At the PW91 level, fcc titanium shows a stiffness matrix element C44 of 58.80 GPa, a Voigt-Reuss-Hill Poisson ratio ν_VRH of 0.356, a polycrystalline longitudinal elastic wave velocity v_l of 5.796 km s⁻¹, a S-wave velocity of the polycrystalline material of 2.741 km s⁻¹ and a θ_D^el of 354.7 K. Experimentally, Ti (P63/mmc) has a Poisson's ratio of 0.34 (>99% pure) and a transverse speed of sound of 3.125 km/s (polycrystal, 295 K). Experimentally, Ti (hcp, P63/mmc) has a longitudinal speed of sound of 6021 m/s (polycrystal) and a Debye temperature of 425 K (calorimetric, low-temperature limit, critically evaluated). At the LDA level, δ-niobium nitride shows a stiffness matrix element C44 of 87.56 GPa, a Voigt-Reuss-Hill Poisson ratio ν_VRH of 0.311, a polycrystalline longitudinal elastic wave velocity v_l of 7.984 km s⁻¹, a S-wave velocity of the polycrystalline material of 4.180 km s⁻¹ and a θ_D^el of 637.0 K. In experiments on NbN (Fm-3m), the C44 is 117 GPa (295 K, neutron scattering), the Poisson's ratio is 0.26 (sound velocity) and the Debye temperature is 363 K (calorimetric, heat capacity). In experiments on NbN (hexagonal epsilon-NbN, P63/mmc), the longitudinal speed of sound is 8.77 km/s (ceramic, 300 K, ultrasonic interferometry) and the transverse speed of sound is 4.91 km/s (ceramic, 300 K, ultrasonic interferometry). At the MACE-MPA-0 (machine-learned potential) level, TiNbCo3Al3 in R-3m shows a stiffness matrix element C44 of 51.31 GPa, a Voigt-Reuss-Hill Poisson ratio ν_VRH of 0.305, a polycrystalline longitudinal elastic wave velocity v_l of 6.067 km s⁻¹, a S-wave velocity of the polycrystalline material of 3.215 km s⁻¹ and a θ_D^el of 448.0 K. According to LDA, YScN2 in P4/mmm (fixed ScInN2 cell) has a stiffness matrix element C44 of 149.1 GPa. According to PBEsol, HgAu2SiTe4 in I-42m has a stiffness matrix element C44 of 24.36 GPa, a Voigt-Reuss-Hill Poisson ratio ν_VRH of 0.369, a polycrystalline longitudinal elastic wave velocity v_l of 3.126 km s⁻¹, a S-wave velocity of the polycrystalline material of 1.423 km s⁻¹ and a θ_D^el of 153.3 K. According to PET-OMat-S (machine-learned potential), MoHfN2 in P-3m1 has a stiffness matrix element C44 of 191.7 GPa, a Voigt-Reuss-Hill Poisson ratio ν_VRH of 0.262, a polycrystalline longitudinal elastic wave velocity v_l of 6.499 km s⁻¹, a S-wave velocity of the polycrystalline material of 3.693 km s⁻¹ and a θ_D^el of 548.9 K. According to PBE, ordered In2S1.5Se1.5 in R32 (remark: doubtful) has a stiffness matrix element C44 of 13.57 GPa, a Voigt-Reuss-Hill Poisson ratio ν_VRH of 0.371, a polycrystalline longitudinal elastic wave velocity v_l of 4.024 km s⁻¹, a S-wave velocity of the polycrystalline material of 1.822 km s⁻¹ and a θ_D^el of 209.7 K. At the SevenNet-l3i5 (machine-learned potential) level, Ti2RuBiO6 in R3 shows a stiffness matrix element C44 of 44.04 GPa, a Voigt-Reuss-Hill Poisson ratio ν_VRH of 0.388, a polycrystalline longitudinal elastic wave velocity v_l of 5.287 km s⁻¹, a S-wave velocity of the polycrystalline material of 2.262 km s⁻¹ and a θ_D^el of 335.6 K. At the PET-OMat-S (machine-learned potential) level, CrZrN2 in P-6m2 shows a stiffness matrix element C44 of 24.64 GPa and a Voigt-Reuss-Hill Poisson ratio ν_VRH of 0.344. According to SevenNet-l3i5 (machine-learned potential), LuYLa2O6 in P3m1 has a stiffness matrix element C44 of 59.45 GPa, a Voigt-Reuss-Hill Poisson ratio ν_VRH of 0.411, a polycrystalline longitudinal elastic wave velocity v_l of 4.724 km s⁻¹, a S-wave velocity of the polycrystalline material of 1.839 km s⁻¹ and a θ_D^el of 252.1 K. According to PBEsol, CsCl-type rhodium aluminide has a stiffness matrix element C44 of 120.4 GPa, a Voigt-Reuss-Hill Poisson ratio ν_VRH of 0.297, a polycrystalline longitudinal elastic wave velocity v_l of 6.498 km s⁻¹, a S-wave velocity of the polycrystalline material of 3.492 km s⁻¹, a θ_D^el of 491.9 K and a ħω_p (directional average) of 4.855 eV. At the PET-MAD-S 1.6+D3(BJ) (machine-learned potential) level, wurtzite gallium antimonide shows a stiffness matrix element C44 of 25.97 GPa, a Voigt-Reuss-Hill Poisson ratio ν_VRH of 0.247, a theoretical Vickers hardness (H_v, empirical model) of 4.747 GPa, a polycrystalline longitudinal elastic wave velocity v_l of 4.093 km s⁻¹, a S-wave velocity of the polycrystalline material of 2.371 km s⁻¹ and a θ_D^el of 256.7 K. As measured, GaSb (F-43m) has a Knoop hardness of 450 kgf/mm² (25 g load, orientation-dependent), a longitudinal speed of sound of 4.3 km/s, a transverse speed of sound of 2.52 km/s and a Debye temperature of 269 K. As measured, GaSb (sphalerite, F-43m) has a Poisson's ratio of 0.3. At the PET-MAD-S 1.6 (machine-learned potential) level, ordered W0.5Mo0.5Al5 in P312 shows a stiffness matrix element C44 of 93.19 GPa. According to PET-OMat-S (machine-learned potential), TiCo6Ge3Si3 in P-6m2 has a stiffness matrix element C44 of 103.5 GPa, a Voigt-Reuss-Hill Poisson ratio ν_VRH of 0.243, a polycrystalline longitudinal elastic wave velocity v_l of 6.799 km s⁻¹, a S-wave velocity of the polycrystalline material of 3.960 km s⁻¹ and a θ_D^el of 566.1 K. According to PET-OMat-S+D3(BJ) (machine-learned potential), WMoTe4 in P-6m2 has a stiffness matrix element C44 of 25.97 GPa and a Voigt-Reuss-Hill Poisson ratio ν_VRH of 0.229. At the PET-MAD-S 1.6 (machine-learned potential) level, Ta4NbC5 in P-6m2 (on the lattice of Ta4NbN5) shows a stiffness matrix element C44 of 88.46 GPa, a Voigt-Reuss-Hill Poisson ratio ν_VRH of 0.302, a polycrystalline longitudinal elastic wave velocity v_l of 5.814 km s⁻¹, a S-wave velocity of the polycrystalline material of 3.098 km s⁻¹ and a θ_D^el of 466.7 K. At the PET-OMat-S (machine-learned potential) level, Ir3Mo3Ge2Si in P-6 shows a stiffness matrix element C44 of 93.08 GPa. According to MACE-MPA-0 (machine-learned potential), RuTiPb2O6 in P4/mmm has a stiffness matrix element C44 of 66.90 GPa, a Voigt-Reuss-Hill Poisson ratio ν_VRH of 0.332, a polycrystalline longitudinal elastic wave velocity v_l of 5.548 km s⁻¹, a S-wave velocity of the polycrystalline material of 2.780 km s⁻¹ and a θ_D^el of 398.4 K. According to SevenNet-0 (machine-learned potential), NbZr2Hf2N5 in R3m has a stiffness matrix element C44 of 123.1 GPa, a Voigt-Reuss-Hill Poisson ratio ν_VRH of 0.354, a polycrystalline longitudinal elastic wave velocity v_l of 6.355 km s⁻¹, a S-wave velocity of the polycrystalline material of 3.018 km s⁻¹ and a θ_D^el of 443.7 K. At the PET-OMAD-S (machine-learned potential) level, SnPbC2 in P-4m2 shows a stiffness matrix element C44 of 86.02 GPa, a Voigt-Reuss-Hill Poisson ratio ν_VRH of 0.258, a polycrystalline longitudinal elastic wave velocity v_l of 4.834 km s⁻¹, a S-wave velocity of the polycrystalline material of 2.762 km s⁻¹ and a θ_D^el of 355.1 K. At the MACE-MPA-0 (machine-learned potential) level, Sc3AlO6 in R3 shows a stiffness matrix element C44 of 90.75 GPa, a Voigt-Reuss-Hill Poisson ratio ν_VRH of 0.284, a polycrystalline longitudinal elastic wave velocity v_l of 8.767 km s⁻¹, a S-wave velocity of the polycrystalline material of 4.817 km s⁻¹ and a θ_D^el of 717.4 K. According to GFN1-xTB (tight binding), Sn3Ge7 in R3m has a stiffness matrix element C44 of 19.43 GPa, a Voigt-Reuss-Hill Poisson ratio ν_VRH of 0.353, a theoretical Vickers hardness (H_v, empirical model) of 2.990 GPa, a polycrystalline longitudinal elastic wave velocity v_l of 4.028 km s⁻¹, a S-wave velocity of the polycrystalline material of 1.920 km s⁻¹ and a θ_D^el of 215.1 K. According to PET-MAD-S 1.6 (machine-learned potential), Hf8C5 in R-3m has a stiffness matrix element C44 of 102.8 GPa, a Voigt-Reuss-Hill Poisson ratio ν_VRH of 0.168, a polycrystalline longitudinal elastic wave velocity v_l of 4.874 km s⁻¹, a S-wave velocity of the polycrystalline material of 3.080 km s⁻¹ and a θ_D^el of 407.6 K. According to PBE, B2 ZnAg has a stiffness matrix element C44 of 54.65 GPa and a Voigt-Reuss-Hill Poisson ratio ν_VRH of 0.386. In the lab, ZnAg (Pm-3m) shows a C44 of 54.8 GPa (ultrasonic pulse-echo data of Matsuo 1980). According to PET-MAD-S 1.6 (machine-learned potential), PbSrO2 in R-3m (at a pressure of 4 GPa) has a stiffness matrix element C44 of 61.81 GPa. At the MACE-MPA-0 (machine-learned potential) level, PbSi6C7 in R3m shows a stiffness matrix element C44 of 96.30 GPa, a Voigt-Reuss-Hill Poisson ratio ν_VRH of 0.252, a polycrystalline longitudinal elastic wave velocity v_l of 8.816 km s⁻¹, a S-wave velocity of the polycrystalline material of 5.078 km s⁻¹ and a θ_D^el of 741.4 K. According to GFN1-xTB (tight binding), ordered GaP0.5As0.5 in P3m1 has a stiffness matrix element C44 of 27.87 GPa, a Voigt-Reuss-Hill Poisson ratio ν_VRH of 0.271, a theoretical Vickers hardness (H_v, empirical model) of 5.155 GPa, a polycrystalline longitudinal elastic wave velocity v_l of 4.974 km s⁻¹, a S-wave velocity of the polycrystalline material of 2.787 km s⁻¹ and a θ_D^el of 323.9 K. According to PET-OMat-S (machine-learned potential), FeMnBa2O6 in P4/mmm has a stiffness matrix element C44 of 88.61 GPa, a Voigt-Reuss-Hill Poisson ratio ν_VRH of 0.227, a polycrystalline longitudinal elastic wave velocity v_l of 5.873 km s⁻¹, a S-wave velocity of the polycrystalline material of 3.490 km s⁻¹ and a θ_D^el of 488.9 K. According to PET-MAD-S 1.6 (machine-learned potential), K2TaSbO6 in P4/mmm has a stiffness matrix element C44 of 106.8 GPa, a Voigt-Reuss-Hill Poisson ratio ν_VRH of 0.209, a polycrystalline longitudinal elastic wave velocity v_l of 7.442 km s⁻¹, a S-wave velocity of the polycrystalline material of 4.515 km s⁻¹ and a θ_D^el of 638.0 K. According to PET-OMat-S (machine-learned potential), In4P2AsSb in R3m has a stiffness matrix element C44 of 23.48 GPa, a Voigt-Reuss-Hill Poisson ratio ν_VRH of 0.275, a theoretical Vickers hardness (H_v, empirical model) of 3.744 GPa, a polycrystalline longitudinal elastic wave velocity v_l of 3.984 km s⁻¹, a S-wave velocity of the polycrystalline material of 2.220 km s⁻¹ and a θ_D^el of 237.9 K. According to SevenNet-l3i5 (machine-learned potential), InNi4Si in P-6m2 has a stiffness matrix element C44 of 17.44 GPa. At the SevenNet-0 (machine-learned potential) level, Sn2Cs2BrCl5 in I4/mmm shows a stiffness matrix element C44 of 3.41 GPa, a Voigt-Reuss-Hill Poisson ratio ν_VRH of 0.352, a polycrystalline longitudinal elastic wave velocity v_l of 2.926 km s⁻¹, a S-wave velocity of the polycrystalline material of 1.397 km s⁻¹ and a θ_D^el of 140.8 K.